First-principles data

Pb3CdS2Se2 (#160), uniaxially strained by -1.5% along [11-20]
functional: r2SCANh+SOC
V/N: 26.0 Å³/atom

CaMg2Al2 (#139)
functional: HSE12s
V/N: 24.2 Å³/atom

silicon (#11), at 6 GPa
functional: modified Tersoff (force field)
V/N: 19.5 Å³/atom
expt.: Si (Fd-3m) at ambient pressure: volume = 20.02 Å³/atom (298 K, diffraction)

Sc4Zr2Pd5Pt (#12)
functional: PET-OMat-S (machine-learned potential)
V/N: 19.1 Å³/atom

Nb5Cr (#65)
functional: r²SCAN
V/N: 17.0 Å³/atom

LaAu2Al (#166)
functional: r²SCAN
V/N: 22.7 Å³/atom

Ca2TeO (#123)
functional: LDA
V/N: 23.0 Å³/atom

Y2PdAg (#225)
functional: PBEsol
V/N: 21.8 Å³/atom

Li2MgHgAs2 (#115)
functional: SOGGA
V/N: 19.7 Å³/atom

D022 TaPt3
functional: r²SCAN
V/N: 15.6 Å³/atom
expt.: TaPt3 (Pmmn): volume = 15.39 Å³/atom (diffraction)

magnesium carbonate (#150), uniaxially strained by +2% along [0001]
functional: MS0
V/N: 9.5 Å³/atom
expt.: unstrained MgCO3 (R-3c): volume = 9.31 Å³/atom (297 K, diffraction)

LaZn2Al2 (#123)
functional: WC
V/N: 19.3 Å³/atom
expt.: LaZn2Al2 (I4/mmm): volume = 20.29 Å³/atom (diffraction)

rock-salt gallium phosphide
functional: PET-MAD-S 1.6 (machine-learned potential)
V/N: 16.7 Å³/atom
expt.: GaP (F-43m): volume = 20.24 Å³/atom (diffraction)

CdZnTe2 (#26)
functional: r²SCAN
V/N: 31.8 Å³/atom

K4SnGeSe2Te2 (#6)
functional: HSE06
V/N: 38.3 Å³/atom

CaYIr2 (#123)
functional: r2SCAN+rVV10
V/N: 19.5 Å³/atom

silicon phosphide (#12), uniaxially strained by -1.5% along [010]
functional: r2SCAN+D3(BJ)
V/N: 20.3 Å³/atom
expt.: unstrained SiP (Cmc21): volume = 20.64 Å³/atom (293 K, diffraction)

WPt2Cu (P4/mmm), +0.75% biaxial strain in the (100) plane
functional: TM
V/N: 14.3 Å³/atom

MnAlF5 (#71), (100) in-plane biaxial strain of +1.6%
functional: r2SCAN+rVV10
V/N: 12.3 Å³/atom
expt.: unstrained MnAlF5 (Cmcm): volume = 12.03 Å³/atom (diffraction)

CaMg (#221)
functional: PET-OMat-S (machine-learned potential)
V/N: 31.2 Å³/atom

HgPtCl6 (C2/m), +3% uniaxial strain along [001]
functional: MACE-MPA-0+D3(BJ) (machine-learned potential)
V/N: 25.4 Å³/atom

VNbGe4 (#12)
functional: PBEsol
V/N: 15.2 Å³/atom

MgAgCu2 (I4/mmm)
functional: r²SCAN
V/N: 14.5 Å³/atom

MoW3O12 (#75)
functional: r2SCAN+rVV10
V/N: 13.3 Å³/atom

Li2YLuS4 (#119)
functional: r²SCAN
V/N: 20.0 Å³/atom

YZr2N3 (#139), (001) in-plane biaxial strain of +1%
functional: HSE06
V/N: 12.8 Å³/atom

Rh2PtCuAl4 (#21)
functional: vdW-DF3-opt1
V/N: 13.7 Å³/atom

Ti2Sn (#194), at 12 GPa
functional: PET-MAD-S 1.6 (machine-learned potential)
V/N: 16.6 Å³/atom
expt.: Ti2Sn (P63/mmc) at ambient pressure: volume = 17.81 Å³/atom (diffraction)

Li2TlP (#225)
functional: LDA
V/N: 16.5 Å³/atom

MgGeP2 (I-42d)
functional: r2SCAN+SOC
V/N: 22.1 Å³/atom

Ag2CuSbTe4 (I-42m), +1% uniaxial strain along [100]
functional: PET-OMAD-S (machine-learned potential)
V/N: 30.5 Å³/atom

Ga5Al2P4As3 (R3m)
functional: PBEsol
V/N: 21.3 Å³/atom